Computed values

[r2SCAN+DMFT at 600 K with J = 0.55 eV and a fixed double counting] La2Mn3FeSi4 in P-4m2, j: 0.55, double counting: fixed, bands: r2scan, kelvin: 600, wavelength: 5000: PM-phase bandgap Eg in the DMFT calculation of optical spectra = 0.0 eV, reflectance at a wavelength of 5000 nm from dynamical mean-field theory = 81 %, optical absorption coefficient α at λ = 5000 nm (DMFT) = 23.6 per μm, DMFT optical spectral weight below 0.5 eV relative to band theory = 74 %, solar absorptance αs of the smooth metallic surface (DMFT) = 49 %, daylight transmittance of a 10 nm film of the metal from dynamical mean-field theory = 29 %
[HSE06 hybrid DFT] rhombohedral ordered SiTe0.875Se0.125 in R3m, #160, temperature: 300 (remark: k-mesh untested): largest principal value of the lattice thermal conductivity tensor at 300 K (HSE06, phonon BTE) = 4.41 W/m·K, orientation-averaged phonon thermal conductivity at 300 K excluding phonon-isotope scattering (BTE with the HSE06 hybrid functional) = 3.86 W/m·K, a-axis lattice thermal conductivity at 300 K (BTE, HSE06) = 4.41 W/m·K, lattice contribution to the thermal conductivity along b at 300 K (Boltzmann transport, HSE06 hybrid functional) = 4.41 W/m·K, lattice part of the thermal conductivity parallel to c at 300 K (Boltzmann transport theory, HSE06 hybrid DFT) = 2.52 W/m·K
[r2SCAN meta-GGA] orthorhombic CaMgPd in Pnma, #62: enthalpy of formation = -0.60 eV per atom
[r2SCAN+rVV10] chalcopyrite ZnGeP2 in I-42d, #122: LTC in the direction of easiest heat flow at 300 K from the phonon Boltzmann equation at the r2SCAN level = 44.08 W/m·K
[r2SCAN+rVV10] monoclinic In2AlAsSe3 in Cm, #8: crystallographic density Dx = 4.96 g/cc, E_hull (compound itself excluded from the hull) = 34 meV per atom, atomization energy per atom = 3.56 eV per atom
[HSE06+D3] trigonal CdSe in P3_221, #154: enthalpy of formation = -0.63 eV per atom; vs measured: CdSe (α (hexagonal), P63mc): formation enthalpy = -136 kJ/mol (298 K)
[PBEsol, for one domain at 0 K] LiNbO3-type ZnSnO3 in R3c, #161: absolute value of the piezoelectric charge constant d33 along the c axis = 0.5 pC/N
[DFT (PBEsol)] monoclinic Y2CoSi2 in C2/m, #12: G = 67 GPa, Young's modulus = 166 GPa
[HSE06 hybrid DFT] monoclinic PaSbO5 in C2/c, #15: magnetic moment = 0.00 Bohr magnetons per atom
[r2SCAN+rVV10] GeAs3Se6 in R3, (10-14) surface (remark: perhaps lowered by a distortion): E_surf = 0.33 J/m^2
[r2SCAN, Reuss's bound at 300 K] orthorhombic Sm3Mg4Ga4 in Immm, #71: r2SCAN Reuss-averaged bulk modulus at 300 K = 57.6 GPa
[Boltzmann equation in PET-MAD, on a structure that the potential relaxed and DFT didn't] tetragonal ordered AgIn0.5Al0.5Se2 in I-4, #82, temperature: 300: coherence (tunnelling) conductivity normalised to total κL at 300 K (BTE, MLIP force constants) = 10.63 %, MLIP-BTE ratio of four-phonon to total scattering for heat-conducting modes at T = 300 K = 31.1 %, κ-weighted median phonon MFP (MLIP, BTE, 300 K) = 27.9 nm, a-axis lattice thermal conductivity at 300 K (BTE, machine-learned potential) = 0.96 W/m·K, lattice thermal conductivity along the b axis at 300 K from the Boltzmann transport equation with a machine-learning potential = 0.96 W/m·K, lattice contribution to the c-axis thermal conductivity at 300 K from Boltzmann transport theory with a machine learning potential (MLP) = 0.84 W/m·K
[HSE06 hybrid DFT] WSeS in P-3m1: theoretical electronic band gap = 1.46 eV; vs measured: WSeS (P3m1): optical gap = 1.84 eV (film, 1 layer, photoluminescence band centre)
[Boltzmann equation in r2SCAN] cubic La3Sc5O12 in Ia-3d, #230: wave-like tunneling fraction of the lattice thermal conductivity at 300 K from the Boltzmann transport equation with r2SCAN = 23.21 %, anisotropy factor κ_lat(max)/κ_lat(min) at T = 300 K from the BTE with the r2SCAN meta-GGA = 1.00, smallest eigenvalue of the κL tensor at 300 K (r2SCAN-BTE) = 3.76 W/m·K, mode-averaged phonon linewidth normalized by frequency at 300 K with the r2SCAN meta-GGA = 2.4 %, average lattice thermal conductivity at 300 K (r2SCAN) = 3.76 W/m·K
[Boltzmann equation in r2SCAN] Y4Ga2O in Cmce, temperature: 300: average phonon broadening relative to mode frequency at 300 K from the BTE with the r2SCAN functional = 26.06 %
[Boltzmann equation in r2SCAN+rVV10] hexagonal Ba3(BO3)P in P6_3/mmc, #194: wave-like tunneling fraction of the lattice thermal conductivity at 300 K from the Boltzmann transport equation with r2SCAN = 7.26 %, anisotropy factor κ_lat(max)/κ_lat(min) at T = 300 K from the BTE with the r2SCAN meta-GGA = 1.26, smallest eigenvalue of the κL tensor at 300 K (r2SCAN-BTE) = 1.71 W/m·K, average phonon broadening relative to mode frequency at 300 K from the BTE with the r2SCAN functional = 3.49 %, average κL at 300 K (BTE, r2SCAN) = 2.00 W/m·K